* TlAgBi₂SnS₅ (R3m): r2SCAN+rVV10 shear modulus G 14 GPa, tensile modulus 40 GPa
* CuSn2S4 (Fd-3m): r2SCAN+rVV10 formation energy from the elements -0.5 eV/atom
* pyrochlore Pt₂In₂O₇: HSE06 magnetic moment 0.0 μB/atom
* Cs₃InSbAs (Ima2): r2SCAN+rVV10 bulk modulus K 15 GPa
* Ag2Se (I4132), (100) surface: r²SCAN ionization energy 5.5 eV
* Cu₃Zn₂Ga (Pmma): r²SCAN calculated bandgap energy 0.0 eV
* Cu₂MnSnO₄ (P2/m): r2SCAN+U mean atomic volume 13 Å³ per atom
* Ti₆Sn₇O₂₆ (C2/c), (110) surface: r²SCAN specific surface energy 1.4 J m⁻²
* CoAs (Pnma), (011) surface: r²SCAN work function φ 5.0 eV
* K₇Pd₆Se₁₂I (R3m): r²SCAN formation energy from the elements -0.8 eV/atom
* PbPtSe (Pca2₁): r2SCAN+rVV10 formation energy from the elements -0.4 eV/atom
* Ba6ThO8 (Fm-3m): DD-RSH-CAM with spin-orbit coupling calculated bandgap energy 5.4 eV
* Al₂Rh₄O₉ (P3̄c1): HSE06 formation energy from the elements -1.6 eV/atom
* Zn₄Si₈O₁₇(BO₃)₂ (P1): r²SCAN calculated density 2.89 g/cm³, decomposition energy ΔEd (compound minus competing phases) 51 meV per atom, cohesive energy (E_coh) 5.90 eV/atom
* VFe2Al3 (P-3m1): r²SCAN bulk modulus K 126 GPa
* BaSrSn (F4̄3m): r²SCAN bulk modulus K 24 GPa
* karrooite (MgTi2O5) (Cmcm): r2SCAN+rVV10 mean atomic volume 11 Å³ per atom [measured: volume = 11.37 Å³/atom (diffraction)]
* vacancy-ordered double perovskite Cs₂TiCl₆: r2SCAN+rVV10 bulk modulus K 16 GPa
* Co₂Ti₁₀N₅TeI₂ (P4̄m2): r²SCAN mean atomic volume 18 Å³ per atom
* SnP₂ (P4̄2₁m), temperature: 900, bands: hse06, carriers: holes, doping: 19: strained cells' levels (r2SCAN, without spin-orbit coupling) deformation potential constant for holes 0.8 eV
* Zn₄H₂SCl₄ (I4̄): HSE06 formation energy from the elements -0.8 eV/atom
* LiMg₆Ga₂AlTe₉ (Cm), gap: HSE06, wavelength: 589, thickness: 500: r2SCAN+rVV10 with independent particles and HSE06's gap, at long wavelengths n(0) (IPA) 2.50, long-wavelength birefringence in the independent-particle approximation 0.146
* BaAg₂SiTe₄ (I4̄2m): r2SCAN+rVV10 magnetic moment 0.0 μB/atom
* DySi₃O (P3̄m1): r2SCAN+rVV10 calculated density 4.79 g/cm³, decomposition energy ΔEd (compound minus competing phases) 9 meV per atom